Simulation summary

Compound & Space group & Case & lab value & Functional & Remark & Result \\
\hline
B2 WMo & Pm-3m & - & - & PBE & - & DOS within ~0.2 eV of E$_F$ 0.535 states/eV per atom \\
rock-salt scandium(III) nitride & - & +0.8% [110] uniaxial strain & - & PBEsol & - & DOS within ~0.2 eV of E$_F$ 0.029 states/eV per atom; strain energy 0.891 meV atom⁻¹; uniaxial tensile stress (negative in compression) 3.134 GPa \\
CuAl2-type In$_2$Ag & - & at 4 GPa & - & WC+SOC & - & DOS within ~0.2 eV of E$_F$ 0.375 states/eV per atom \\
AgIrW$_2$ & No. 25 & - & - & PBE & - & DOS within ~0.2 eV of E$_F$ 0.653 states/eV per atom; average electron speed at the Fermi level 3.944 10⁵ m/s \\
Sc2BC2 & I4/mmm & - & - & r²SCAN & - & DOS within ~0.2 eV of E$_F$ 0.339 states/eV per atom; Drude ħω_p (rms average over x, y and z) 3.933 eV; bare in-plane plasma frequency ω$_p$,ab 2.987 eV; intraband plasma energy for polarisation parallel to the c axis 5.345 eV; product of resistivity and electron mean free path, averaged over directions 15.73 10⁻¹⁶ Ω m²; ρλ figure of merit for basal-plane transport 20.82 10⁻¹⁶ Ω m² \\
CoNiSi$_2$ & No. 123 & - & - & WC & - & DOS within ~0.2 eV of E$_F$ 0.523 states/eV per atom; average electron speed at the Fermi level 3.999 10⁵ m/s \\
ScH2 & Fm-3m & on the lattice of TiH2 & - & LDA & - & DOS within ~0.2 eV of E$_F$ 0.193 states/eV per atom; average electron speed at the Fermi level 6.414 10⁵ m/s \\
TaNbN2 & P-6m2 & - & - & AM05 & doubtful & DOS within ~0.2 eV of E$_F$ 0.078 states/eV per atom \\
B1 zirconium(III) nitride & - & +1% [110] uniaxial strain & ZrN (Fm-3m): plasma energy = 8.07 eV (at room temperature, by spectroscopic ellipsometry, on an epitaxial film) & PBEsol & - & DOS within ~0.2 eV of E$_F$ 0.327 states/eV per atom; average electron speed at the Fermi level 10.26 10⁵ m/s; Drude ħω_p (rms average over x, y and z) 8.857 eV; product of resistivity and electron mean free path, averaged over directions 6.611 10⁻¹⁶ Ω m²; strain energy 1.139 meV atom⁻¹; uniaxial tensile stress (negative in compression) 3.210 GPa \\
hcp Zn & P63/mmc & +1.5% biaxial strain in the (11-20) plane & unstrained Zn (P63/mmc): plasma energy = 10 eV & PBEsol & - & DOS within ~0.2 eV of E$_F$ 0.199 states/eV per atom; average electron speed at the Fermi level 14.34 10⁵ m/s; Drude ħω_p (rms average over x, y and z) 9.216 eV; product of resistivity and electron mean free path, averaged over directions 9.061 10⁻¹⁶ Ω m²; mean biaxial stress (tension positive) 2.623 GPa \\
AgPdSn2 & P-3m1 & on the lattice of AgCuSn2 & - & PBEsol & - & DOS within ~0.2 eV of E$_F$ 0.391 states/eV per atom; average electron speed at the Fermi level 9.208 10⁵ m/s; Drude ħω_p (rms average over x, y and z) 7.059 eV; bare in-plane plasma frequency ω$_p$,ab 7.628 eV; intraband plasma energy for polarisation parallel to the c axis 5.754 eV; product of resistivity and electron mean free path, averaged over directions 10.58 10⁻¹⁶ Ω m² \\
D022 tantalum trialuminide & - & - & - & PBE & - & DOS within ~0.2 eV of E$_F$ 0.165 states/eV per atom; average electron speed at the Fermi level 3.448 10⁵ m/s \\
alpha-nickel sulphide & No. 194 & - & - & PBEsol & - & DOS within ~0.2 eV of E$_F$ 0.623 states/eV per atom; Drude ħω_p (rms average over x, y and z) 4.647 eV; bare in-plane plasma frequency ω$_p$,ab 3.978 eV; intraband plasma energy for polarisation parallel to the c axis 5.756 eV; product of resistivity and electron mean free path, averaged over directions 10.57 10⁻¹⁶ Ω m²; ρλ figure of merit for basal-plane transport 14.53 10⁻¹⁶ Ω m² \\
TiNbN2 & P-6m2 & - & - & LDA & - & DOS within ~0.2 eV of E$_F$ 0.593 states/eV per atom; average electron speed at the Fermi level 2.488 10⁵ m/s \\
L21 AlCu$_2$Zr & - & - & - & LDA & - & DOS within ~0.2 eV of E$_F$ 0.309 states/eV per atom; average electron speed at the Fermi level 7.184 10⁵ m/s \\
VWSi & F-43m & - & - & PBE+rVV10L & - & DOS within ~0.2 eV of E$_F$ 0.811 states/eV per atom; average electron speed at the Fermi level 3.203 10⁵ m/s; spin polarization around the Fermi energy -10.00 %; highest spin magnetic moment among all atomic sites 1.040 Bohr magnetons \\
C15 Bi$_2$Rb & - & - & - & PBEsol & doubtful & DOS within ~0.2 eV of E$_F$ 0.308 states/eV per atom \\
nickel monoantimonide & No. 194 & keeping the NiAs lattice & - & PBEsol & - & DOS within ~0.2 eV of E$_F$ 0.293 states/eV per atom; average electron speed at the Fermi level 9.540 10⁵ m/s; highest spin magnetic moment among all atomic sites 0.000 Bohr magnetons; Drude ħω_p (rms average over x, y and z) 7.357 eV; bare in-plane plasma frequency ω$_p$,ab 7.566 eV; intraband plasma energy for polarisation parallel to the c axis 6.919 eV \\
AlPd$_2$Sc & No. 225 & keeping the ScPd$_2$Sn lattice & - & MS2 & - & DOS within ~0.2 eV of E$_F$ 0.486 states/eV per atom; average electron speed at the Fermi level 6.551 10⁵ m/s \\
CuRuWTi & No. 99 & - & - & PBEsol & - & DOS within ~0.2 eV of E$_F$ 0.472 states/eV per atom; average electron speed at the Fermi level 3.701 10⁵ m/s; G$_{VRH}$ 95.85 GPa; polycrystalline Young's modulus (Hill) 251.9 GPa; elastic stiffness coefficient c$_{11}$ 315.8 GPa; elastic stiffness coefficient c$_{12}$ 199.4 GPa \\
AlB2-type vanadium diboride & - & at 15 GPa & - & r²SCAN & - & DOS within ~0.2 eV of E$_F$ 0.355 states/eV per atom; average electron speed at the Fermi level 5.404 10⁵ m/s; Drude ħω_p (rms average over x, y and z) 6.430 eV; bare in-plane plasma frequency ω$_p$,ab 6.072 eV; intraband plasma energy for polarisation parallel to the c axis 7.091 eV; product of resistivity and electron mean free path, averaged over directions 7.028 10⁻¹⁶ Ω m² \\
3R-calcium disilicide & No. 166 & -2.4% [11$\bar{2}$0] uniaxial strain & - & PBE & - & DOS within ~0.2 eV of E$_F$ 0.230 states/eV per atom; average electron speed at the Fermi level 4.091 10⁵ m/s; Drude ħω_p (rms average over x, y and z) 2.452 eV; product of resistivity and electron mean free path, averaged over directions 40.15 10⁻¹⁶ Ω m² \\
B2 cobalt monoaluminide & No. 221 & at 3 GPa & CoAl (B2, Pm-3m) at ambient pressure: Young's modulus = 294 GPa & PBEsol & - & DOS within ~0.2 eV of E$_F$ 0.388 states/eV per atom; average electron speed at the Fermi level 2.979 10⁵ m/s; G$_{VRH}$ 125.0 GPa; polycrystalline Young's modulus (Hill) 312.4 GPa; elastic stiffness coefficient c$_{11}$ 321.3 GPa; elastic stiffness coefficient c$_{12}$ 150.5 GPa \\
Ta2RuAg & I4/mmm & - & - & BLYP & - & DOS within ~0.2 eV of E$_F$ 0.807 states/eV per atom; average electron speed at the Fermi level 4.527 10⁵ m/s \\
elemental potassium & No. 225 & - & - & LDA & - & DOS within ~0.2 eV of E$_F$ 0.731 states/eV per atom; average electron speed at the Fermi level 8.073 10⁵ m/s; energy relative to bcc 2.24 meV atom⁻¹ \\
TaWNb2 & F-43m & - & - & PBE & - & DOS within ~0.2 eV of E$_F$ 1.092 states/eV per atom; average electron speed at the Fermi level 5.924 10⁵ m/s \\
Ga$_2$Ni & No. 164 & - & - & LDA & - & DOS within ~0.2 eV of E$_F$ 0.428 states/eV per atom \\
IrCaSi$_3$ & No. 107 & - & - & PBEsol & - & DOS within ~0.2 eV of E$_F$ 0.373 states/eV per atom; Drude ħω_p (rms average over x, y and z) 4.408 eV; bare in-plane plasma frequency ω$_p$,ab 4.188 eV; intraband plasma energy for polarisation parallel to the c axis 4.819 eV; product of resistivity and electron mean free path, averaged over directions 15.55 10⁻¹⁶ Ω m²; ρλ figure of merit for basal-plane transport 17.28 10⁻¹⁶ Ω m² \\
hcp elemental cadmium & - & +1.5% biaxial strain parallel to (10$\bar{1}$0) & - & RPBE+D3 & doubtful & DOS within ~0.2 eV of E$_F$ 0.315 states/eV per atom; strain energy 1.696 meV atom⁻¹ \\
scandium monoselenide & No. 194 & - & - & PW91 & - & DOS within ~0.2 eV of E$_F$ 0.689 states/eV per atom; average electron speed at the Fermi level 3.599 10⁵ m/s; G$_{VRH}$ 48.85 GPa; polycrystalline Young's modulus (Hill) 122.3 GPa; elastic stiffness coefficient c$_{11}$ 125.8 GPa; elastic stiffness coefficient c$_{12}$ 41.18 GPa \\
VTaGe & No. 156 & - & - & LDA & - & DOS within ~0.2 eV of E$_F$ 0.677 states/eV per atom; average electron speed at the Fermi level 3.409 10⁵ m/s \\
nickeline (NiAs) & P63/mmc & +2% biaxial strain in the (11-20) plane, other dimensions held & - & PBEsol & - & DOS within ~0.2 eV of E$_F$ 0.581 states/eV per atom; average electron speed at the Fermi level 5.623 10⁵ m/s; Drude ħω_p (rms average over x, y and z) 6.373 eV; product of resistivity and electron mean free path, averaged over directions 8.223 10⁻¹⁶ Ω m²; strain energy 11.40 meV atom⁻¹; mean biaxial stress (tension positive) 6.162 GPa \\